MgZnO2 (space group C2/m), (010) surface, 4.5 Å film by r2SCAN+D3(BJ) → electron affinity 3.92 eV
2H-MoTe2 (space group P63/mmc), sheet, 3 layers by LDA → electron affinity 4.21 eV; vs expt.: MoTe2 (P63/mmc): electron affinity = 4.14 eV (film, 5.6 nm, UPS valence edge combined with the Tauc gap)
Al2GaSb3 (space group P3m1, trigonal), (11-20) surface, 4.4 Å film by PBE → electron affinity 3.72 eV
Hg5SSe4 (space group R3m), (11-20) surface, 6.5 Å film by r2SCAN → electron affinity 4.54 eV
ordered KCl0.5I0.5 (space group R-3m, rhombohedral), (11-20) surface, 6.8 Å film by LDA → electron affinity 1.99 eV
MoSTe, neutral tellurium-site vacancy (V_Te) in a sheet, under +1% of biaxial strain in its plane, 36-atom cell by PBEsol (remark: doubtful) → electron affinity 3.97 eV
In2SeS (space group P63mc), sheet, 3 layers by optB88-vdW (remark: doubtful) → electron affinity 5.37 eV
wurtzite BP (space group P63mc), (10-10) surface, 11.1 Å film by HSEsol → electron affinity 4.23 eV
KNaH2 (space group P4/mmm), (110) surface, 7.7 Å film by optB88-vdW → electron affinity 0.97 eV
In3As2Sb (space group I-4m2, tetragonal), (1 0 0) surface, 8.8 Å film by r2SCAN → electron affinity 3.98 eV
galena (lead(II) sulfide), (0 0 1) surface, 11.8 Å film by revPBE → electron affinity 2.97 eV; vs expt.: PbS (Fm-3m): electron affinity = 4.6 eV (300 K)
InGaS3 (space group Cm), (010) surface, 3.8 Å film by PBE+D3 → electron affinity 3.98 eV
Sb2Se2Te (space group R-3m, rhombohedral), sheet, 3 layers by PBE+D3 → electron affinity 4.66 eV
SnHfS3 (space group Pnma), (010) surface, 3.7 Å film by LDA → electron affinity 4.47 eV
ordered Sc0.8In0.2N (space group I4/mmm, tetragonal), (1 1 0) surface, 9.1 Å film by r2SCAN → electron affinity 2.70 eV
BiSbSeTe2 (space group R3m, rhombohedral), sheet, 3 layers by HSE06@PBE (remark: doubtful) → electron affinity 4.31 eV
LiI (space group Fm-3m), (110) surface, 10.5 Å film by PBEsol → electron affinity 2.10 eV; vs expt.: LiI (Fm-3m): electron affinity = 1.4 eV
In4GaPAs4 (space group Imm2), (010) surface, 4.2 Å film by PBEsol → electron affinity 4.14 eV
NaCl-type cesium chloride, (0 0 1) surface, 3.5 Å film by PBE → electron affinity 1.26 eV
CdSnS2 (space group R3m), sheet, 3 layers by r2SCAN+D3(BJ) (remark: doubtful) → electron affinity 6.09 eV
orthorhombic tridymite (silica) (space group C222_1, orthorhombic), (1 1 0) surface, 13.0 Å film by HSE06@PBE → electron affinity 4.14 eV; vs expt.: SiO2 (amorphous): electron affinity = 0.9 eV (298 K)
AlGaIn2Sb4 (space group R3m, rhombohedral), (11-20) surface, 6.8 Å film by revPBE → electron affinity 4.21 eV
HfNb2O6 (space group P4_2/mnm, tetragonal), (0 0 1) surface, 17.9 Å film by HSE06 (remark: doubtful: the cells may differ in a second way, such as a distortion that only some of them made, so their differences needn't come from the stated change) → electron affinity 3.23 eV
bismuth oxyselenide (space group I4/mmm, tetragonal), (1 0 1) surface, 11.1 Å film by PBEsol → electron affinity 3.28 eV
rhombohedral boron nitride, sheet, 4 layers by r2SCAN+rVV10 (remark: doubtful) → electron affinity 1.07 eV; vs expt.: BN (cubic, F-43m): electron affinity = -0.3 eV
HfTiS4, neutral Hf-on-Ti antisite in a sheet, 36-atom cell by optB86b-vdW → electron affinity 5.74 eV
ε-indium(III) sulfide, (0001) surface, 8.8 Å film by HSE06@PBE → electron affinity 4.78 eV
sodium thioarsenate (space group P-42_1c, tetragonal), (0 0 1) surface, 14.4 Å film by HSE06@PBE → electron affinity 3.87 eV
Zn2MgS2Se (space group I-4m2, tetragonal), (1 0 0) surface, 8.0 Å film by PBE → electron affinity 3.70 eV
NbTaMgO6 (space group P4_2nm, tetragonal), (1 0 0) surface, 9.5 Å film by PBE → electron affinity 5.05 eV
TiHfS2Se2 (space group P2/m, monoclinic), sheet, 1 layer by WC → electron affinity 5.49 eV
rock-salt AgCl (space group Fm-3m), (001) surface, 13.6 Å film by PBE → electron affinity 4.45 eV; vs expt.: AgCl (Fm-3m): electron affinity = 3 eV